crystal, space group, system, functional, remark, result, experimental value
Pb4Nb2O9, "P63/m, #176", -, DFT-r2SCAN, -, directional harmonic mean hole mass ⟨1/m_h*⟩⁻¹ 1.112 mₑ, -
Sc2OS2, "P4/nmm, #129", -, DFT-HSE06, -, calculated energy gap 0.5 eV, -
Ta3NbRu4, "I4/mmm, #139", -0.8% uniaxial deformation along [110], PET-MAD-S 1.6 (machine-learned potential), -, cell volume per atom 16 Å³ per atom, -
KGaBr6, "P1, #1", -1% uniaxial deformation along [001], DFT-r2SCAN, "doubtful: the k-points may have missed a band edge, or a crossing of bands", conduction-band effective mass 2.35 mₑ, -
ScNiGa, "P-62m, #189", -, BEEF-vdW, -, heat of formation -0.6 eV atom⁻¹, -
D022 VPt3, "I4/mmm, #139", -, DFT-PBEsol, -, "ρ 18.35 g/cm³; average distance from each atom to its closest neighbor 2.715 Å; lattice parameter a 3.840 Å; length of lattice vector c 7.810 Å; ⟨d_NN⟩ (Pt site, 12-fold coordination) 2.731 Å", "a = 3.846, c = 7.796 Å"
Co2AuSn, "P4/mmm, #123", -, PET-OMat-S (machine-learned potential), -, lowest zone-center optical phonon frequency (negative if imaginary) 86.66 cm^-1, -
cubic perovskite RbTaO3, -, cell parameters taken from KTaO3, DFT-PBEsol, doubtful, directional harmonic mean hole mass ⟨1/m_h*⟩⁻¹ 1.375 mₑ, -